compound & symmetry & system & experiment & functional & remark & result \\
\hline
B$_{5}$N$_{3}$PAs & Imm2 & - & - & r2SCAN+SOC & - & calculated electronic band gap 0.7 eV \\
WOCl$_{4}$ & I4 & +1% biaxial strain in the (001) plane, other dimensions held & - & rVV10 & - & lowest zone-centre optic mode frequency (negative when imaginary) 77.28 1/cm \\
intermetallic Au$_{6}$In & P4/mmm & - & - & HISS+SOC & - & average volume per atom 19 A^3/atom \\
FeSi-type RuSi & - & +1.5% uniaxial strain along [001] & unstrained RuSi (P213): band gap = 0.31 eV (activated resistivity) & HSE06 & - & calculated min. direct gap 0.850 eV; ΔE vs. the undeformed cell 2.022 meV per atom; uniaxial stress (tension positive) 3.316 GPa \\
CsNaSeF6 & P312 & +1% biaxial strain in the (0001) plane & - & PET-MAD-S 1.6 (machine-learned potential) & - & average volume per atom 20 A^3/atom \\
cadmium zinc indium oxide (CdZnIn$_{4}$O$_{8}$) & F$\bar{4}$3m & - & - & rSCAN & doubtful: it includes the strain energy of another functional's geometry & ΔH$_{f}$ -1.7 eV atom⁻¹ \\
magnesium cadmium mercury telluride (Mg$_{2}$Cd$_{2}$HgTe$_{5}$) & R3m & -2.4% biaxial strain in the (0001) plane & - & PBEsol & - & average volume per atom 33 A^3/atom \\
titanium tungsten ruthenium nitride (TiW$_{2}$RuN$_{4}$) & P$\bar{3}$m1 & - & - & r2SCAN & - & average volume per atom 10 A^3/atom \\
SnGeMo$_{2}$O$_{8}$ & Imm2 & - & - & PBEsol & not the ground state & ΔH$_{f}$ -1.7 eV atom⁻¹ \\
half-Heusler PtMgSb & - & -1% biaxial strain in the (110) plane & - & r2SCAN-L & - & average volume per atom 21 A^3/atom \\
potassium aluminum hydride (KAlH$_{2}$) & Cmcm & - & - & HSE06 & - & ΔH$_{f}$ -0.2 eV atom⁻¹ \\
intermetallic Ca$_{2}$RuNi$_{2}$ & Immm & - & - & r2SCAN & - & e-ph coupling constant 0.223; electron MFP at 300 K 10.31 nm \\
TiTeSe$_{2}$S$_{2}$ & P$\bar{1}$ & +3.6% biaxial strain in the (100) plane & - & r2SCAN+D3(BJ) & - & ΔE vs. the undeformed cell 14.03 meV per atom; average in-plane stress (tensile positive) 2.430 GPa \\
gallium chloride (GaCl) & Cmcm & -0.8% uniaxial strain along [001] & - & rVV10 & doubtful: the gap is so narrow that the bands may be crossed or inverted & calculated min. direct gap 0.311 eV \\
intermetallic TiAg$_{2}$ & P6/mmm & - & - & LDA & - & density of states within about 0.2 eV of the Fermi energy 0.785 states/eV per atom; Fermi velocity averaged over the Fermi surface 4.015 10⁵ m/s; Hill-averaged shear modulus G$_{H}$ 46.62 GPa; Hill-averaged Young's modulus 126.5 GPa; elastic stiffness constant C$_{11}$ 239.0 GPa; elastic stiffness constant C$_{12}$ 136.0 GPa \\
lanthanum sulfide (La$_{2}$S$_{3}$) & P$\bar{3}$m1 & - & La2S3 (Pnma): volume = 25.78 Å³/atom (diffraction) & PET-MAD-S 1.6 (machine-learned potential) & - & average volume per atom 27 A^3/atom \\
Au2ZnGeS4 & I-42m & - & - & r2SCAN & doubtful: the gap is so narrow that the bands may be crossed or inverted & calculated min. direct gap 0.031 eV \\
Ag2PdSn & P4/mmm & - & - & mBEEF & - & density of states within about 0.4 eV of the Fermi energy 0.366 states/eV per atom \\
Si$_{3}$Se$_{4}$ & Pbam & - & - & PBEsol & - & lowest zone-centre optic mode frequency (negative when imaginary) -30.46 1/cm \\
tantalum niobium nitride (TaNb$_{5}$N$_{6}$) & R32 & - & - & PBEsol & - & average volume per atom 11 A^3/atom \\
intermetallic BaSr$_{3}$Zn$_{2}$ & P4mm & -1% uniaxial strain along [001] & - & HSE06 & - & density of states within about 0.2 eV of the Fermi energy 0.846 states/eV per atom; ΔE vs. the undeformed cell 0.432 meV per atom; uniaxial stress (tension positive) -0.285 GPa \\
Pb2Sn2S3Te & Cm & - & - & HSE06 & - & a 14.24 angstrom; b 4.251 angstrom; unit-cell parameter c 7.508 angstrom; calculated density 6.503 g/cm³; mean nearest-neighbor separation 2.803 angstrom; lattice parameter β (conventional cell) 100.3 deg \\
intermetallic BaLaIn$_{4}$ & P6/mmm & - & - & r2SCAN & - & average volume per atom 32 A^3/atom \\
Sc4SiSe3 & I4/mmm & +2% uniaxial strain along [100] & - & LDA & - & calculated electronic band gap 0.0 eV \\